MS2 predicts that AsGaTe2 [R-3m] has a ΔHf of -0.07 eV per atom. MS0 predicts that cesium hexafluoroosmate(V) [R-3] has a ΔHf of -2.09 eV per atom. MACE-MPA-0 (machine-learned potential) gives CsNa2Bi [Pmmn] a ΔHf of -0.39 eV per atom. r2SCAN gives AlCl6CsPb [P312] a ΔHf of -1.77 eV per atom. r²SCAN+D3(BJ) predicts that S5Te3V3Zr [P3m1] has a ΔHf of -0.97 eV per atom. SevenNet-0 (machine-learned potential) predicts that AlAuCsF6 [C2] has a ΔHf of -2.47 eV per atom. PBEsol predicts that ordered PbS0.8Te0.2 [R-3m] has a ΔHf of -0.51 eV per atom. SCAN gives HfRuCoAl [F-43m] a ΔHf of -0.79 eV per atom. MACE-MPA-0 (machine-learned potential) gives Mn2Ni9Sn [P-3m1] a ΔHf of -0.13 eV per atom. r²SCAN+SOC predicts that As2BeP2Sn2Zn [P1] (remark: doubtful: it includes the strain energy of another functional's geometry) has a ΔHf of -0.26 eV per atom. OFR2 predicts that GeMg4Pd2Sn [P-6m2] has a ΔHf of -0.41 eV per atom. PBEsol predicts that Co4FeRh [Amm2] has a ΔHf of 0.05 eV per atom. HSE06 predicts that GaP4Sc3 [Pm] (remark: doubtful: it includes the strain energy of another functional's geometry) has a ΔHf of -1.07 eV per atom. rSCAN predicts that MoN2 [Fd-3m] has a ΔHf of -0.15 eV per atom. HSE06 gives InGa3PSb3 [Cm] a ΔHf of 0.06 eV per atom. r2SCAN gives O6SnTeZn [P312] a ΔHf of -1.40 eV per atom. r2SCAN gives stannite-type copper zinc silicon selenide a ΔHf of -0.49 eV per atom. RPA@r²SCAN gives boron nitride [F-43m] a ΔHf of -1.31 eV per atom. In experiments on BN (F-43m), the formation enthalpy is -266.9 kJ/mol (powder, 298.15 K, fluorine bomb calorimetry). PET-OMat-S (machine-learned potential) gives ordered Mg1.5Zn0.5In [P4/mmm] (remark: doubtful: it relaxed to a cell whose proportions differ from the given one's by over 8%) a ΔHf of -0.09 eV per atom. PET-OMat-S (machine-learned potential) gives N3NbTa2 [Ima2] a ΔHf of -1.15 eV per atom. r2SCAN predicts that AgRhYZn [F-43m] has a ΔHf of -0.38 eV per atom. LDA gives KS2Tl [I4/mcm] a ΔHf of -0.76 eV per atom. optB86b-vdW gives Ag2Pd3Zn [P4/mmm] a ΔHf of -0.24 eV per atom. RPA@r²SCAN predicts that CuO4Sr2 [I4/mmm] has a ΔHf of -1.97 eV per atom. LDA gives Pt3Si [Pm-3m] a ΔHf of -0.36 eV per atom. When Pt3Si (phase not stated) is measured, the formation enthalpy is -211 kJ/mol (298 K). PBEsol gives FeMnRu4V2 [I4/mmm] a ΔHf of -0.08 eV per atom. rev-vdW-DF2 gives GeSiTi2V2 [P4mm] (remark: doubtful: it includes the strain energy of another functional's geometry) a ΔHf of -0.59 eV per atom. LDA gives Ca2IP [R-3m] a ΔHf of -1.62 eV per atom. vdW-DF-C09 predicts that HfInSn [Cmcm] (remark: doubtful: it includes the strain energy of another functional's geometry) has a ΔHf of -0.24 eV per atom. LDA predicts that SbSF [Pnma] has a ΔHf of -1.23 eV per atom. GAM gives PSr2 [Pnnm] a ΔHf of -0.43 eV per atom. PET-OMAD-S (machine-learned potential) gives Mo5Nb3 [P-4m2] a ΔHf of -0.08 eV per atom.